{"formula": "MnFeAl₂", "sg": "P4/mmm", "case": "biaxial ε∥ = +1%, (100) plane", "xc": "LDA (VWN)", "net magnetic moment [μB/atom]": 0.58, "lab value": "unstrained MnFeAl2 (alloy, Pm-3m): saturation moment per atom = 0.4725 μB (5 K, vibrating sample magnetometry)"}
{"formula": "VInAsF₆", "sg": "P3", "xc": "PBEsol", "net magnetic moment [μB/atom]": 0.33}
{"formula": "CoAu₂CuSn₂", "sg": "Immm", "case": "+1.5% [100] uniaxial strain, lateral dimensions fixed", "xc": "TASK", "remark": "not the ground state; doubtful: the run may have ended in a false, metastable or unconverged electronic or spin state", "net magnetic moment [μB/atom]": 0.26}
{"formula": "CrAu₃", "sg": "Pm3̄m", "xc": "HSE06", "net magnetic moment [μB/atom]": 1.17}